First-principles data

orthorhombic SrCuO₂ (+2% uniaxial deformation along [010]) was studied in r2SCAN, where its calculated energy gap equals 0.00 eV. When SrCuO2 (Cmcm) is measured, the optical gap is 1.42 eV (roughly, for light polarised along the Cu–O chains, at 300 K, by optical absorption and photoreflectance, on a single crystal).

Sc₆ZrSnO₂ [Cm, No. 8] was studied in MS0, where its calculated energy gap equals 0.00 eV.